Calculations on RhNb3S6 [P6322] with r2SCAN yield a volume per atom of 17.5 A^3/atom.
Calculations on SrAl2ThO6 [I4/mmm] with r2SCAN yield an energy relative to competing phases of 35 meV/atom.
With r2SCAN, we obtain for PbCuF8 [C2/m, monoclinic] a ρ_calc of 5.21 g/cm3 and an E_coh per atom of 2.95 eV per atom.
Calculations on TbB3O6 [Ibam, orthorhombic] with PBE yield a ρ_calc of 4.72 g/cm3.
With r2SCAN, we obtain for CsCuF4 [P4/nmm, tetragonal] a net magnetic moment μ of 0.33 Bohr magnetons per atom.
Calculations on SrIrGa [Imma, orthorhombic] (non-spin-polarized) with r2SCAN yield a volume per atom of 19.8 A^3/atom.
Calculations on Cs2NbVBr6 [P-6m2, hexagonal] with r2SCAN+U+rVV10 yield a ΔHf of -1.49 eV per atom.
With DD-r2SCANH, we obtain for β-NaLiSO4 [P31c] a theoretical electronic band gap of 10.66 eV.
Calculations on Cs2NaMoBr6 [Fm-3m, cubic] with r2SCAN+rVV10 yield a ΔHf of -1.55 eV per atom.
With PBE, we obtain for Ti3NbH6 [R-3m, rhombohedral] a ρ_calc of 4.69 g/cm3, an energy relative to competing phases of 80 meV/atom, an E_coh per atom of 4.01 eV per atom and a total density of states (TDOS) at EF of 0.81 per eV per atom.
Calculations on ZrIBr [P-3m1, trigonal] with r2SCAN+rVV10 yield a ΔHf of -1.24 eV per atom.
Calculations on SrLaGaO4 [I4mm, tetragonal] with HSE06 yield a theoretical electronic band gap of 4.77 eV.
With r2SCAN, we obtain for Sr2ZrGeO6 [Fm-3m, cubic] a ρ_calc of 5.81 g/cm3, an energy relative to competing phases of 5 meV/atom and an E_coh per atom of 6.07 eV per atom.
Calculations on Th2IrGe4 [Amm2, orthorhombic] with r2SCAN yield a volume per atom of 21.7 A^3/atom.
With r2SCAN, we obtain for TlMnTe2 [C2/m] a volume per atom of 33.4 A^3/atom.
Calculations on h-TiAl2 with r2SCAN yield a volume per atom of 15.7 A^3/atom. Experimentally, it has a volume of 16.09 Å³/atom (diffraction).